Calculated properties

zinc-blende AlAs [F-43m] / BEEF-vdW, with its ensemble's spread / E_form: -0.49 eV/atom [experiment: formation enthalpy -27 kcal/mol]
Heusler Ru₂HfSn [Fm-3m, cubic] / r2SCAN, corrected for spin-orbit coupling / E_form: -0.69 eV/atom
half-Heusler ErPdBi / BEEF-vdW / E_form: -0.85 eV/atom
BIBO (BiB₃O₆) / rVV10 / E_form: -2.26 eV/atom
B1 LaSe / PBE / E_form: -1.99 eV/atom [experiment: formation enthalpy -398.5 kJ/mol, or -2.065 eV/atom (298.15 K, derived from measured atomisation enthalpy, Knudsen effusion mass spectrometry)]
Pb3BiV3O12 [Cc] / PBE+U / E_form: -2.09 eV/atom
NaInSe₂ [R-3m, rhombohedral] / rVV10 / E_form: -0.80 eV/atom
NdAlO₃ [R-3c, rhombohedral] / r2SCAN+D3 / E_form: -3.64 eV/atom [experiment: formation enthalpy -1794.1 kJ/mol (perovskite, 298 K)]
olivine-type Cd₂GeO₄ / rVV10 / E_form: -1.49 eV/atom
CsIO₃ [R3m, rhombohedral] / MS2 / E_form: -1.03 eV/atom [experiment: CsIO3 (phase not stated): formation enthalpy -525.9 kJ/mol (298 K)]
Ni3S2 [R32] / PBE / E_form: -0.37 eV/atom [experiment: formation enthalpy -51.6 kcal/mol (298 K)]
WCl₄ [C2/m, monoclinic] / HSE06 / E_form: -0.90 eV/atom [experiment: formation enthalpy -443.08 kJ/mol (298 K)]
shandite-type Co₃Sn₂S₂ / r2SCAN0 / E_form: -0.30 eV/atom
Cs2SO4 [Pnma] / B3LYP / E_form: -1.93 eV/atom [experiment: formation enthalpy -1410.2 kJ/mol (298 K)]
Hf₂SnC MAX phase [P6₃/mmc, hexagonal] / RPBE / E_form: -0.70 eV/atom
L12 PtCu₃ / revTPSS / E_form: -0.13 eV/atom [experiment: formation enthalpy -43.2 kJ/mol]
antiferroelectric orthorhombic PbHfO₃ / r2SCANh / E_form: -2.76 eV/atom
Na₂ZnSn₂S₆ [Fdd2, orthorhombic] / rev-vdW-DF2 / E_form: -0.74 eV/atom
alpha-CuSCN / rVV10 / E_form: 0.14 eV/atom
perovskite KMgF₃ / PBE+D3 / E_form: -3.35 eV/atom
full-Heusler Pd₂TiSn / BEEF-vdW / E_form: -0.56 eV/atom
UB4 [P4/mbm] / PBEsol / E_form: -0.49 eV/atom [experiment: formation enthalpy -0.5091 eV/atom (tetragonal, 298 K)]
Pb₂MnO₄ [P-42₁c, tetragonal] / HSE06, corrected for spin-orbit coupling / E_form: -1.26 eV/atom
vulcanite CuTe [Pmmn, orthorhombic] / rev-vdW-DF2 / E_form: -0.04 eV/atom [experiment: formation enthalpy -23.6 kJ/mol (powder, 298 K, emf)]
m-HfO₂ / LAK / E_form: -3.83 eV/atom [experiment: formation enthalpy -1140 kJ/mol (monoclinic, 298 K)]
cubic Laves phase GdFe₂ / rVV10 / E_form: -0.09 eV/atom [experiment: formation enthalpy -34.79 kJ/mol (298 K, solution calorimetry in molten Al)]
C14 HfAl₂ / r2SCANh / E_form: -0.53 eV/atom
BaCuB₂O₅ [C2, monoclinic] / PBE0 / E_form: -2.35 eV/atom
antifluorite Mg₂Ge / PET-OMATPES (a learned potential that was trained on r2SCAN), at its own relaxed structure and not DFT's / E_form: -0.35 eV/atom [experiment: formation enthalpy -120 kJ/mol (most negative of the published measurements)]
Pb₂Nb₂O₃(SeO₃)₄ [C2/c, monoclinic] / B3LYP / E_form: -1.56 eV/atom
Li₃Al₂ [R-3m, rhombohedral] / vdW-DF-cx / E_form: -0.17 eV/atom
tetragonal LaOCl [P4/nmm, tetragonal] / PBE+D3 / E_form: -3.29 eV/atom [experiment: formation enthalpy -1014 kJ/mol, or -3.502 eV/atom (powder, average of published experimental values)]